Calculated properties

Crystal	Space group	Case	expt.	Functional	Result
cubic Sc2O3	Ia-3	-	volume = 11.96 Å³/atom (diffraction)	r2SCAN	mean atomic volume 11.9 Å3/atom
rhombohedral aluminum carbide	-	+2.4% [1-100] uniaxial strain, lateral dimensions fixed	-	revPBE+D3(BJ)	electron effective mass 0.31 m_0
GaAlPSb	Cm	-	-	PBE+D3(BJ)	calculated direct band gap 0.469 eV
indium monosulfide (InS)	P63/mmc	input structure in space group P63/mmc	InS (Pnnm): volume = 23.29 Å³/atom (diffraction)	r2SCAN+rVV10	mean atomic volume 26.4 Å3/atom